First-principles data

FeSi-type cobalt monosilicide by r2SCAN => volume 10.5 Å³ per atom
shandite-type Rh3Pb2Se2 by SevenNet-l3i5 (machine-learned potential) => volume 20.7 Å³ per atom
NaNbS2 (P63/mmc), -2.25% biaxial strain in the (0001) plane by PBE => volume 17.4 Å³ per atom; vs experiment: unstrained NaNbS2 (P63/mmc): volume = 17.81 Å³/atom (diffraction)
Pb5STe4 (I4/mmm) by PBE => volume 33.9 Å³ per atom
Pb2SeTe (Pm), +1.5% biaxial strain in the (010) plane by r2SCAN => volume 33.0 Å³ per atom
HfZrTi2O8 (Pm) by PET-OMat-S (machine-learned potential) => volume 19.0 Å³ per atom
GaAlBSb3 (P3m1) by PET-MAD-S 1.6 (machine-learned potential) => volume 25.3 Å³ per atom
WTaIrPt (Pmm2) by MACE-MPA-0 (machine-learned potential) => volume 15.7 Å³ per atom
Hf5ZrN6 (P-6m2), 4 GPa by PBEsol => volume 11.3 Å³ per atom
CuGaSSe (Ama2) by PET-OMAD-S (machine-learned potential) => volume 19.9 Å³ per atom
YSc2N3 (P-3m1) by PBEsol => volume 12.2 Å³ per atom
calcium titanium oxide (P4mm) by SCAN => volume 11.7 Å³ per atom; vs experiment: CaTiO3 (Pnma): volume = 11.17 Å³/atom (298 K, diffraction)
LiMgC12 (P6/mmm) by PET-MAD-S 1.6 (machine-learned potential) => volume 8.6 Å³ per atom
cubic KCdF3 (Pm-3m) by MACE-MPA-0 (machine-learned potential) => volume 18.0 Å³ per atom; vs experiment: KCdF3 (Pnma): volume = 16.13 Å³/atom (diffraction)
GeSi3O8 (P3), [0001] axis strained uniaxially by +1.6% by rigid-ion Morse (force field) => volume 17.7 Å³ per atom
anatase-type zirconium dioxide, [001] axis strained uniaxially by -0.5% by PET-MAD-S 1.6 (machine-learned potential) => volume 14.4 Å³ per atom; vs experiment: unstrained ZrO2 (P21/c): volume = 11.74 Å³/atom (diffraction)
beta-tridymite silicon dioxide (P6_3/mmc), 4 GPa by PBE => volume 17.1 Å³ per atom; vs experiment: SiO2 (P63/mmc) at ambient pressure: volume = 15.23 Å³/atom (diffraction)
LuCuO2 (R-3m), 1.5 GPa by vdW-DF => volume 15.4 Å³ per atom
cubic Laves phase lanthanum dialuminide (Fd-3m) by PBEsol => volume 21.8 Å³ per atom
CoNiCu2 (P4mm), (001) biaxial strain, ε = -3.6% by PET-OMat-S (machine-learned potential) => volume 11.0 Å³ per atom
KMn4F13 (I-4) by PBE+U => volume 13.0 Å³ per atom
RuCuAl12 (Amm2) by PET-OMat-S (machine-learned potential) => volume 16.0 Å³ per atom
Ga2CS (R3m), [0001] axis strained uniaxially by -2% by PBEsol => volume 16.0 Å³ per atom
TiIn (P4/mmm), [100] axis strained uniaxially by +1.5% by PBE => volume 19.4 Å³ per atom
Zr2TiSiO8 (Cmmm), [100] axis strained uniaxially by -2% by rigid-ion Morse (force field) => volume 11.0 Å³ per atom
HfZrNbN3 (P3m1), (10-10) biaxial strain, ε = +3.6% by PBE => volume 12.0 Å³ per atom
ZrPtNi2Si4 (Pm) by PBEsol => volume 14.4 Å³ per atom
Ti3Mo2Cu5 (P3m1), 10 GPa by PBEsol => volume 13.1 Å³ per atom
Ti3P2Te3 (P-62m) by PET-OMAD-S (machine-learned potential) => volume 19.5 Å³ per atom
Li8HfO6 (R-3) by LAK => volume 8.9 Å³ per atom
Fe4CoPdNi2 (P4/mmm) by PBE => volume 12.2 Å³ per atom
Al2SiO5 (Pnnm), -1.5% biaxial strain in the (001) plane by PBE => volume 10.8 Å³ per atom; vs experiment: unstrained Al2SiO5 (Pnnm): volume = 10.71 Å³/atom (295 K, diffraction)